Calculations on a sheet of MgSnS2 (+1% uniaxial strain along a shortest lattice vector) with PBE+rVV10L (remark: doubtful) yield an ionization potential of 6.1 eV.
Calculations on ScInAlN₃ [P3m1] (-2.25% (10-10) biaxial strain, out-of-plane dimension fixed) with MACE-MPA-0 (machine-learned potential) yield an energy relative to the unstrained cell of 18.36 meV/atom and a mean in-plane stress, positive in tension of -12.63 GPa.
Calculations on RhCu3 [Cmmm] (+1.5% biaxial strain in the (001) plane, other dimensions held) with DFT-LDA yield a computed band gap of 0.0 eV.
Calculations on Ta₃W₄Ag [Pm] (uniaxial ε_[010] = +1%, ε_⊥ = 0) with r2SCAN meta-GGA yield a density of states within about 0.2 eV of the Fermi level of 0.677 states/eV per atom.
With GGA-PBE, we obtain for galena (PbS) [Fm-3m] a lattice constant a of 6.007 Å, a density of 7.330 g/cm³, a mean distance to the nearest neighbour of 3.004 Å, a shortest distance from Pb to its first shell of neighbours of 3.004 Å and a longest distance from Pb to its first shell of neighbours of 3.004 Å. Experiment gives it a = 5.94 Å (cubic) and a density of 7.61 g/cm³ (298 K).
Calculations on Bi₄Se₃ [R-3m] with PET-OMat-S (machine-learned potential) yield a volume of 32 Å³/atom. Experimentally, it has a volume of 30.08 Å³/atom (diffraction).
With DFT-LDA, we obtain for In4As3N [P-43m] (remark: doubtful: differences from other cells or methods may come from unequal k-meshes, smearings or other settings) a shear modulus (Hill average) of 26.47 GPa, a Young's modulus (Hill average) of 70.73 GPa, an elastic constant C11 of 97.43 GPa, an elastic constant C12 of 59.23 GPa, an elastic constant C44 of 32.93 GPa and a Poisson's ratio (Hill average) of 0.336.
With vdW-DF-C09, we obtain for Cd₄ZnTe₅ [Imm2] (-2% isotropic strain within the (001) plane) a computed band gap of 0.7 eV. When unstrained Cd4ZnTe5 (alloy, F-43m) is measured, the band gap is 1.57 eV (300 K, optical transmission cut-on).
With GFN1-xTB (tight binding), we obtain for GeSi5C6 [P3m1] an electron effective mass of 0.66 m_e.
Calculations on Al₃NP₂ [P3m1] with DFT-LDA yield a formation energy of -0.7 eV/atom.
With DFT-LDA, we obtain for LiFeF₃ [Cmc2₁] (-1.2% isotropic strain within the (001) plane) a volume of 10 Å³/atom.
With TPSS, we obtain for rutile-type IrO₂ (remark: doubtful: it includes the strain energy of another functional's geometry) a formation energy of -0.8 eV/atom. In the lab, IrO2 (P42/mnm) shows a formation enthalpy of -242.7 kJ/mol (298.15 K).
With revTPSS, we obtain for HfMoN₂ [P4/mmm] a volume of 11 Å³/atom.
With r2SCAN meta-GGA, we obtain for Co [I-43m] a volume of 11 Å³/atom. Measurements on Co (Fm-3m) find a volume of 11.13 Å³/atom (291 K, diffraction).
With r2SCAN meta-GGA, we obtain for TiMo [R-3m] a volume of 16 Å³/atom.
Calculations on PbSn [Pm-3m] with LDA (VWN) (remark: doubtful: it includes the strain energy of another functional's geometry) yield an energy relative to the P2/c structure of -13.38 meV/atom.
Calculations on NdAl₂BO₆ [R32] with MACE-MPA-0 (machine-learned potential) (remark: not the ground state) yield a volume of 10 Å³/atom.
Calculations on matlockite-type BaFI [P4/nmm] (uniaxial strain ε = -1.5% along [110]) with r2SCAN meta-GGA yield an energy relative to the unstrained cell of 0.921 meV/atom and a uniaxial stress, positive in tension of -0.663 GPa.
Calculations on ZrTi₃Si₄ [Cmc2₁] (+3% (100) biaxial strain, out-of-plane dimension fixed) with GGA-PBE yield a density of states within about 0.4 eV of the Fermi level of 0.458 states/eV per atom, an energy relative to the unstrained cell of 27.12 meV/atom and a mean in-plane stress, positive in tension of 8.585 GPa.
With GGA-PBE, we obtain for Sc8AlInN10 [R-3m] a formation energy of -1.6 eV/atom.
Calculations on GeO₂ [I-4m2] with GGA-PBE yield a lattice constant a of 9.127 Å, a lattice constant c of 5.118 Å, a density of 3.260 g/cm³, a mean distance to the nearest neighbour of 1.780 Å, a shortest distance from O to its first shell of neighbours of 1.777 Å and a longest distance from O to its first shell of neighbours of 1.786 Å. As measured, GeO2 (rutile structure, P42/mnm) has a density of 6.279 g/cm³ (298 K).
Calculations on Ga₂Al₃N₅ [R3m] ([11-20], [1-100] shear strain component = +3%) with GGA-PBEsol yield a hole mass (harmonic mean over directions) of 0.579 m_e, an energy relative to the unstrained cell of 4.058 meV/atom and a shear stress of 4.000 GPa.
Calculations on AuIn₄ [Ccce] (-1.5% isotropic strain within the (001) plane) with MACE-MPA-0 (machine-learned potential) yield a volume of 25 Å³/atom.
Calculations on Hf2SnTiO8 [I-42m] with WC yield a volume of 11 Å³/atom.
With WC, we obtain for Y₂GeSiO₇ [Cm] (uniaxial strain ε = -1% along [001]) a computed smallest direct gap of 4.458 eV.
With r2SCAN meta-GGA, we obtain for Na₂MnN₂ [P-3m1] a formation energy of -0.2 eV/atom.
Calculations on NiPt [R-3m] (on the lattice of IrPt) with GGA-PBE yield a magnetic moment of 0.5 μB/atom. In the lab, unstrained NiPt (disordered, Fm-3m) shows a saturation moment per atom of 0.25 μB (disordered, vibrating sample magnetometer).
Calculations on TiRu₂IrO₈ [P2/m] with vdW-DF2 yield a formation energy of -1.9 eV/atom.
Calculations on Sn2GeC [P-4m2] (at 2 GPa) with GGA-PBE yield a lattice constant a of 3.927 Å, a lattice constant c of 5.700 Å, a density of 6.085 g/cm³, a mean distance to the nearest neighbour of 2.362 Å, a shortest distance from Ge to its first shell of neighbours of 2.578 Å and a longest distance from Ge to its first shell of neighbours of 2.578 Å.
Calculations on PrBiTe₂Cl₂ [P4mm] (uniaxial ε_[110] = +1%, ε_⊥ = 0) with MACE-MPA-0+D3(BJ) (machine-learned potential) yield an energy relative to the unstrained cell of 0.800 meV/atom and a uniaxial stress, positive in tension of 0.905 GPa.
With PET-OMat-S+D3(BJ) (machine-learned potential), we obtain for beta-Si3N4 [P63/m] (-2% biaxial strain in the (10-10) plane) an energy relative to the unstrained cell of 12.51 meV/atom and a mean in-plane stress, positive in tension of -9.836 GPa.
Calculations on GeBi₃SbS₇ [P3m1] (-3% isotropic strain within the (0001) plane) with WC yield an electron effective mass of 0.22 m_e.